* Cd$_{2}$Hg$_{4}$STe$_{5}$ in P3m1, No. 156: PET-OMAD-S (machine-learned potential) (remark: without LO-TO splitting) highest zone-center phonon frequency 261 cm-1
* MnNi$_{4}$ in I4/m, No. 87: HISS (remark: doubtful: it relaxed to a cell whose proportions differ from the given one's by over 8%) volume 12.2 Å³/atom
* MgInZr$_{8}$Cu$_{2}$ in I4/mmm, No. 139: HSE06 density of states within about 0.4 eV of the Fermi level 0.612 states/eV per atom, highest zone-centre vibration of the computed cell 258.4 cm⁻¹, energy of mixing from MgZr4Cu and InZr4Cu in the P4/mmm structure -16.76 meV/atom
* RbAsCl$_{3}$F in P1, No. 1: r²SCAN volume 30.0 Å³/atom
* SnTe in P63/mmc: HSE06 calculated band gap 0.00 eV; vs experiment: SnTe (phase not stated): band gap 0.3 eV (4 K, approximate)
* CaZn$_{2}$GaSi in I4mm, No. 107, fixed SrZn$_{2}$GaSi cell: PET-OMat-S (machine-learned potential) (remark: without LO-TO splitting) highest zone-center phonon frequency 301 cm-1
* Ga5AlN4As2 in P3m1: HSE06 density of states within about 0.4 eV of the Fermi level 0.181 states/eV per atom
* Rh$_{3}$CoGa$_{2}$ in P2/m, No. 10: HSE06 net magnetic moment 0.50 μB/atom
* SeS$_{2}$ (selenium disulfide) in P1, No. 1: r²SCAN+D3(BJ) volume 27.6 Å³/atom
* 1T-vanadium diselenide, +1% [0001] uniaxial strain: LDA density of states within about 0.2 eV of the Fermi level 0.739 states/eV per atom, mean Fermi velocity 3.298 10⁵ m/s, largest spin moment on one atom 0.000 μB
* cubic STO: AFQMC volume 11.8 Å³/atom; vs experiment: volume 11.91 Å³/atom (diffraction)
* Zr2CuZn6 in P6/mmm: SG4 lowest optical phonon at the zone centre (negative if imaginary) 64.39 cm⁻¹
* CsNaMg$_{2}$Sb$_{2}$ in P$\bar{3}$m1, No. 164: r²SCAN volume 32.6 Å³/atom
* Hf$_{3}$ZrCN$_{3}$ in Pm$\bar{3}$m, No. 221, (110) in-plane biaxial strain of +1.6%, no out-of-plane cell relaxation: r²SCAN mean distance to the nearest neighbour 2.303 Å, shortest distance from Hf to its first shell of neighbours 2.303 Å, longest distance from Hf to its first shell of neighbours 2.321 Å
* cubic antiperovskite Sr3SiO in Pm-3m: SevenNet-l3i5 (machine-learned potential) lowest optical phonon at the zone centre (negative if imaginary) 57.35 cm⁻¹
* Ti3Ir in Cmcm: r²SCAN formation energy -0.61 eV/atom
* Ca$_{2}$LaS$_{3}$ in P$\bar{3}$m1, No. 164: r²SCAN lowest optical phonon at the zone centre (negative if imaginary) 105.2 cm⁻¹
* Rb$_{2}$Pd$_{3}$Se$_{4}$ in Fmmm, No. 69: PBEsol formation energy -0.71 eV/atom
* Rb2Li2Cd2Se3S in C2: mBEEF calculated band gap 2.40 eV
* SrMgAu$_{2}$Si$_{2}$ in P$\bar{3}$m1, No. 164, fixed SrMgCu$_{2}$Si$_{2}$ cell: HSEsol calculated band gap 0.00 eV
* LaInF$_{6}$ in Fm$\bar{3}$m, No. 225: r²SCAN formation energy -3.59 eV/atom
* Au$_{3}$GaBi$_{2}$ in I4/mmm, No. 139, fixed Au$_{3}$SnBi$_{2}$ cell: r²SCAN+SOC (remark: doubtful) density of states within about 0.2 eV of the Fermi level 0.456 states/eV per atom
* LaTi2Ir2 in Fmmm: r²SCAN volume 20.0 Å³/atom
* AgInGeO$_{4}$ in I$\bar{4}$, No. 82: AM05 (remark: doubtful) mean electronic relative permittivity 4.051, long-wavelength refractive index (mean over directions) 2.013
* Al$_{5}$P$_{2}$As$_{3}$ in I$\bar{4}$m2, No. 119: r²SCAN hole mass (harmonic mean over directions) 0.339 m_e
* Rb2LiIrBr6 in P-3m1: r²SCAN (remark: doubtful) hole mass (harmonic mean over directions) 2.163 m_e
* InGeSb in P213, on the lattice of AuGeSb: HSE06 density of states within about 0.4 eV of the Fermi level 0.473 states/eV per atom
* ilmenite-type zinc metagermanate in R$\bar{3}$, No. 148, biaxially strained by +1.2% in the (0001) plane: rigid-ion Morse (force field) energy relative to the unstrained cell 4.174 meV/atom, mean in-plane stress, positive in tension 5.614 GPa
* 1T-PdSe2 in P-3m1: LDA density of states within about 0.2 eV of the Fermi level 0.415 states/eV per atom, mean Fermi velocity 5.118 10⁵ m/s
* FrAlS$_{2}$ in C2/c, No. 15: r²SCAN static dielectric constant 7.0
* Fe$_{2}$PtPd in P4/mmm, No. 123: HSE06 (remark: without LO-TO splitting) highest zone-center phonon frequency 242 cm-1
* FeP (iron monophosphide) in Cmcm, No. 63: PBEsol (remark: without LO-TO splitting) highest zone-center phonon frequency 354 cm-1